{"formula": "α-quartz germanium dioxide", "sg": "P3₂21", "case": "+1.2% (0001) biaxial strain", "xc": "HSE06@PBE", "computed Eg (direct) [eV]": 5.114, "measured": "unstrained GeO2 (hexagonal, quartz type, P3121): band gap 6.6 eV"}
{"formula": "CoNiSi₄", "sg": "P4/mmm", "case": "under 1.5 GPa", "xc": "DFT (LDA)", "min. optical phonon freq. at Γ (imag. as negative) [cm^-1]": 189.3}
{"formula": "ScInGa2O6", "sg": "Cm", "case": "+3% biaxial strain in the (001) plane", "xc": "MACE-MPA-0 (machine-learned potential)", "volume [A^3/atom]": 13}
{"formula": "BaSnHf2O6", "sg": "Amm2", "case": "+1% uniaxial strain along [100]", "xc": "MACE-MPA-0+D3(BJ) (machine-learned potential)", "E(ε) − E(0) [meV/atom]": 1.129, "applied uniaxial stress (σ > 0 for tension) [GPa]": 2.472}
{"formula": "AlCaLaO₄", "sg": "I4mm", "case": "+1% (110) biaxial strain", "xc": "optB88-vdW", "computed Eg (direct) [eV]": 3.396}
{"formula": "C₆PbSi₅", "sg": "P3m1", "xc": "DFT (PBE)", "D_calc [g/cm3]": 4.963, "mean NN distance [Å]": 1.909, "a-axis lattice constant [Å]": 3.197, "c [Å]": 15.86, "mean Pb-site bond distance (CN = 4) [Å]": 2.183}
{"formula": "C₂HfSi", "sg": "P3m1", "xc": "DFT (PBE)", "CBM effective mass [m₀]": 0.74}
{"formula": "TiN", "sg": "Fm-3m", "case": "on the lattice of HfN", "xc": "rSCAN", "electronic DOS in a window of about ±0.2 eV centered on the Fermi energy [states/eV per atom]": 0.519, "average vF [10⁵ m/s]": 6.108}
{"formula": "δ-niobium nitride", "xc": "rVV10", "remark": "without LO-TO splitting", "top zone-centre optical mode [cm^-1]": 362}
{"formula": "Au₃Cu₃Ge₂Li₄", "sg": "Cm", "case": "biaxially strained by +3.6% in the (010) plane, cell otherwise fixed", "xc": "PET-MAD-S 1.6 (machine-learned potential)", "E(ε) − E(0) [meV/atom]": 20.33, "mean in-plane stress σ∥ (positive = tensile) [GPa]": 5.146}
{"formula": "WMoN2", "sg": "P3m1", "case": "P3m1 order with 6% unlike pairs", "xc": "PBE+SOC", "electronic DOS in a window of about ±0.4 eV centered on the Fermi energy [states/eV per atom]": 0.391}
{"formula": "As₂B₃GaN₂", "sg": "Amm2", "case": "at the lattice parameters of GaB₃N₂P₂", "xc": "DFT (PBEsol)", "electronic DOS in a window of about ±0.2 eV centered on the Fermi energy [states/eV per atom]": 0.083}
{"formula": "O₈Si₃Ti", "sg": "C2/m", "case": "at the lattice parameters of GeSi₃O₈", "xc": "DFT (r2SCAN)", "mean NN distance [Å]": 1.770, "mean Ti-site bond distance (CN = 6) [Å]": 1.908}
{"formula": "HfO₆Pb₂Sn", "sg": "P4mm", "xc": "PW91", "remark": "doubtful: it includes the strain energy of another functional's geometry", "E_f [eV per atom]": -2.0}
{"formula": "Na₃Nb₂O₉Ta", "sg": "Amm2", "xc": "DFT (LDA)", "CBM effective mass [m₀]": 0.42}
{"formula": "molybdenum phosphide", "sg": "P6̄m2", "xc": "DFT (LDA)", "electronic DOS in a window of about ±0.2 eV centered on the Fermi energy [states/eV per atom]": 0.386, "average vF [10⁵ m/s]": 6.288}
{"formula": "beryllium", "sg": "P6₃/mmc", "case": "biaxially strained by +1.6% in the (0001) plane, cell otherwise fixed", "xc": "PET-MAD-S 1.6 (machine-learned potential)", "E(ε) − E(0) [meV/atom]": 4.056, "mean in-plane stress σ∥ (positive = tensile) [GPa]": 4.995}
{"formula": "CuRh", "sg": "Pmma", "xc": "DFT (PBE)", "distance from Cu to its farthest first-shell neighbor [Å]": 2.687}
{"formula": "Ge₂Si₆TaTi₂V", "sg": "C2", "case": "-2% uniaxial strain parallel to [010]", "xc": "DFT (PBEsol)", "electronic DOS in a window of about ±0.4 eV centered on the Fermi energy [states/eV per atom]": 0.321, "E(ε) − E(0) [meV/atom]": 5.894, "applied uniaxial stress (σ > 0 for tension) [GPa]": -6.811}
{"formula": "smithsonite (zinc carbonate)", "sg": "R3̄c", "case": "under 20 GPa", "xc": "DFT (PBE)", "volume [A^3/atom]": 9, "measured": "ZnCO3 (R-3c) at ambient pressure: volume 9.39 Å³/atom (diffraction)"}
{"formula": "GeSc2Te4", "sg": "I-4m2", "xc": "SCAN", "remark": "doubtful: it includes the strain energy of another functional's geometry", "E_f [eV per atom]": -0.9}
{"formula": "BN₂Sc", "sg": "P3m1", "xc": "DFT (PBEsol)", "remark": "without LO-TO splitting", "top zone-centre optical mode [cm^-1]": 1181}
{"formula": "BiFe₂LaO₆", "sg": "R32", "case": "-2.4% (0001) biaxial strain", "xc": "DFT (PBE)", "electronic DOS in a window of about ±0.2 eV centered on the Fermi energy [states/eV per atom]": 0.470, "DOS spin polarization near EF [%]": -64.28, "largest on-site spin moment [μB]": 2.831}
{"formula": "CdPbTe₂", "sg": "Pmn2₁", "xc": "DFT (PBEsol)", "D_calc [g/cm3]": 7.712, "mean NN distance [Å]": 3.023, "a-axis lattice constant [Å]": 4.308, "lattice parameter b [Å]": 7.481, "c [Å]": 7.680, "mean first-shell distance at the Te site [Å]": 3.103}